Simulation summary

Q: What does r²SCAN give for Cu2ZnSnS4 in I-42m (+1.6% uniaxial strain along [001])?
A: The average volume per atom is 20 Å3/atom.
When unstrained Cu2ZnSnS4 (I-4) is measured, the volume is 20.02 Å³/atom (293 K, diffraction).

Task: estimate the PET-OMAD-S (machine-learned potential) result for Ag3AuIn in R3m, #160 (-3% biaxial strain in the (0001) plane).
Answer: average volume per atom 17 Å3/atom